Calculated properties

crystal; symmetry; system; method; remark; result; experiment
Au5Cu; Amm2, #38; (0 1 0)-oriented surface, 8.5 Å thick film; HSE06 hybrid DFT; doubtful: it includes the strain energy of another functional's geometry; surface energy per unit area 1.03 J/m²; -
Sc3As2; Pnma, #62; (0 1 0)-oriented surface, 5.8 Å thick film; r2SCAN+D3(BJ); -; D(E) averaged from about 0.2 eV below to about 0.2 eV above EF 1.062 states/eV per atom; -
calciotantite (CaTa4O11); -; -; PBE0; -; "computed maximum gap around the Fermi energy 5.945 eV; computed gap between the highest occupied and lowest unoccupied levels 5.945 eV"; band gap 4.4 eV (powder)
ScPt2Ag; I4/mmm, #139; scandium-site hafnium (Hf_Sc), 1 of 8 replaced; HSE06 hybrid DFT; -; D(E) averaged from about 0.4 eV below to about 0.4 eV above EF 0.271 states/eV per atom; -
Ta3Nb2C2N3; P3m1, #156; neutral vacant nitrogen site (Va_N) (next to 6 Ta), 40-atom supercell; r2SCAN meta-GGA; -; "mean outward displacement of first-shell atoms from the defect site 0.028 Å; maximum host-atom displacement Δr_max 0.029 Å"; -
rhombohedral BaBiO3; R-3, #148; bismuth-site zirconium (Zr_Bi) (site 1 of 2), 1 of 8 replaced; DFT-LDA; -; computed gap between the highest occupied and lowest unoccupied levels 0.000 eV; -
Ti3W4; R-3m, #166; (0001)-oriented surface, 12.7 Å thick film; BEEF-vdW; -; surface energy per unit area 3.18 J/m²; -
TaWS4; Pmma; -; rVV10; -; heat of formation -1.02 eV per atom; -
K3NaOBr2; I4mm; -; DFT (PBEsol); -; "theoretical density 2.559 g/cc; average nearest-neighbor distance ⟨dNN⟩ 2.603 Å; unit-cell parameter a 5.156 Å; length of lattice vector c 15.43 Å; mean nearest-neighbour distance of K 2.565 Å; mean nearest-neighbour distance of Na 2.216 Å"; -
Ru4Ir4Co; -; (100) slab, slab thickness of about 8 Å, indexed in the ordered cell, Ir atoms nearest the surface replaced with Pt; MS-B86bl; -; computed band gap 0.00 eV; -
SnGeO4; I4_1md, #109; (1 1 0)-oriented surface, 9.2 Å thick film; DFT (PBEsol); -; electron affinity (EA) 6.29 eV; -
Cu5PdIn2SnSb; Pm, #6; -; r2SCAN meta-GGA; -; computed band gap 0.00 eV; -
CaMgLa2; P4/mmm, #123; calcium-site tantalum (Ta_Ca), 1 of 8 replaced; r2SCAN meta-GGA; -; substitution energy E_sub 2.33 eV; -
TiPdAl; P6_3/mmc, #194; neutral titanium-on-palladium antisite (Ti_Pd), supercell size: 36 atoms, reference: pure elements; HSE06 hybrid DFT; doubtful: it includes the strain energy of another functional's geometry; ΔEf 1.41 eV; -
TiMnCoGa; F-43m, #216; neutral gallium-on-titanium antisite (Ga_Ti), supercell size: 32 atoms, reference: pure elements; PET-OMat-S (machine-learned potential); -; ΔEf 0.79 eV; -
RhPd2Cu5; Fmmm, #69; rhodium-site platinum (Pt_Rh), 1 of 4 replaced; r2SCAN meta-GGA; -; "unit-cell parameter a 5.399 Å; lattice constant b 5.398 Å; length of lattice vector c 14.03 Å; average nearest-neighbor distance at the 12-coordinate dopant site 2.613 Å; per-atom volume change ΔV/V0 0.349 %"; -
K2Li2SnTe4; -; (110) slab, slab thickness of about 9 Å, indexed in the ordered cell, Te atoms nearest the surface replaced with Se; HSE06 hybrid DFT; -; electron affinity (EA) 3.67 eV; -
CaIrZn2; Cmcm; -; DFT-LDA; -; average volume per atom 17.2 Å^3/atom; -
Fr2NbSeBr5; I4mm, #107; (1 0 0)-oriented surface, 15.1 Å thick film; r2SCAN meta-GGA; -; electron affinity (EA) 4.69 eV; -
ZrCoGe; P4/nmm; -; DFT (PBEsol); -; "unit-cell parameter a 3.785 Å; length of lattice vector c 6.386 Å; theoretical density 8.088 g/cc; average nearest-neighbor distance ⟨dNN⟩ 2.511 Å; avg. distance from Co to its 12 NNs 2.622 Å"; -
ScAg4; I4/m, #87; (1 1 0)-oriented surface, 4.6 Å thick film; r2SCAN meta-GGA; -; surface energy per unit area 1.21 J/m²; -
Pd9AuSn2; P4/mmm, #123; neutral vacant tin site (Va_Sn), 24-atom supercell; LAK; -; D(E) averaged from about 0.4 eV below to about 0.4 eV above EF 0.833 states/eV per atom; -
Zr2SbP; P63/mmc; (11-20) surface, 9.5 Å film; vdW-DF-cx; doubtful; vacuum work function 3.92 eV; -
InGa4Al3As8; Pm, #6; gallium-site iron (Fe_Ga) (site 4 of 4), 1 of 16 replaced; M06-SX; -; "computed maximum gap around the Fermi energy 1.538 eV; computed gap between the highest occupied and lowest unoccupied levels 1.538 eV; net spin magnetisation per cell 5 μB; maximum atom-resolved spin moment 3.818 μB"; -
A15 Ta3Au; Pm-3n, #223; gold-site rhenium (Re_Au), 1 of 8 replaced; GAM; -; D(E) averaged from about 0.4 eV below to about 0.4 eV above EF 1.015 states/eV per atom; -
Ba2AgPd3Zn4; C222, #21; -; HSE06 hybrid DFT; -; average volume per atom 22.3 Å^3/atom; -
DyPd2Sn; Fm-3m; Ga substituting for Sn, 1 in 8; SevenNet-l3i5 (machine-learned potential); -; substitution energy E_sub 0.26 eV; -
ZrIrIn5; P4/mmm, #123; -; HSE06 hybrid DFT; -; D(E) averaged from about 0.4 eV below to about 0.4 eV above EF 0.348 states/eV per atom; -
HfMoGe; Pnma; -; MACE-MPA-0 (machine-learned potential); -; average volume per atom 17.1 Å^3/atom; -
Y4ScSe4; I4/m, #87; yttrium-site zirconium (Zr_Y), 1 of 16 replaced; PET-MAD-S 1.6 (machine-learned potential); -; substitution energy E_sub 1.22 eV; -
LiScTi2O6; Pmc2_1, #26; neutral vacant lithium site (Va_Li), supercell size: 40 atoms, reference: pure elements; HSE06 hybrid DFT; -; ΔEf 5.35 eV; -
ZrPtSe2Te2; Cm, #8; 2D slab, 1 monolayer; r2SCAN+D3(BJ); -; energy of cleavage 0.37 J/m²; -